PdNi2Sn (P4/mmm, No. 123), Zn_Pd, 1 in 8 | GGA-PBEsol | substitution energy: 0.29 eV
Ga4SiO8 (C2/m) | HISS | calculated smallest valence-to-conduction band gap at the same k-point: 5.798 eV
La2IrPd (P4/mmm, No. 123) | GGA-PBEsol | formation energy per atom: -0.64 eV atom⁻¹
Sr2SnO4 (P4_2/ncm, No. 138), W_Sn, 1 in 4 | LDA (remark: doubtful: it includes the strain energy of another functional's geometry) | substitution energy: -0.14 eV
HfGeO4 (C2/c, No. 15), Na_Ge, 1 in 4 | MVS | total magnetic moment per cell: 2.991 μB | largest local magnetic moment (spin contribution): 0.524 μB
NaCl-type GdBi, (001) surface, 15.7 Å film | r²SCAN | largest local magnetic moment (spin contribution): 6.805 μB
La3RhPt2In3 (P-62m, No. 189) | GGA-PBEsol | cell volume per atom: 23.0 Å^3/atom
Zr2CoGa (P2_1/m, No. 11), (010) surface, 5.6 Å film | r2SCAN+rVV10 | electron work function: 3.98 eV
Ru3Pt2 (I4/mmm, No. 139) | LDA | average DOS within approximately ±0.4 eV of the Fermi level: 1.102 states/eV per atom
Y2RhSi2 (P4/mbm) | N12 | average DOS within approximately ±0.2 eV of the Fermi level: 0.517 states/eV per atom
CuInS2, film, in (010) orientation,, about 8 Å thick (on the ordered crystal's own axes), with Se for the outermost S | GGA-PBEsol | ionization energy: 5.19 eV
MoReS4 (Pmmn, No. 59), two-dimensional structure, 2 layers | r2SCAN+rVV10 | average DOS within approximately ±0.2 eV of the Fermi level: 0.477 states/eV per atom
Hf3Cu2Al7 (C2/m), Mn substituting for Cu, 1 in 6 | r2SCAN+rVV10 | average DOS within approximately ±0.4 eV of the Fermi level: 0.318 states/eV per atom
Hf3S4Te2 (C2/m, No. 12), two-dimensional structure, 2 layers | rev-vdW-DF2 | calculated band gap Eg: 0.00 eV
LaCuGa3 (Fmm2, No. 42) | r2SCAN+D3(BJ)-ATM+SOC | cell volume per atom: 18.8 Å^3/atom [observed: LaCuGa3 (I4mm): volume 19.17 Å³/atom (293 K, diffraction)]
Sc2PdCuAl4 (Amm2), Nb substituting for Sc (next to 10 Al and 3 Cu), 1 in 8 | GGA-PBEsol | average DOS within approximately ±0.4 eV of the Fermi level: 0.409 states/eV per atom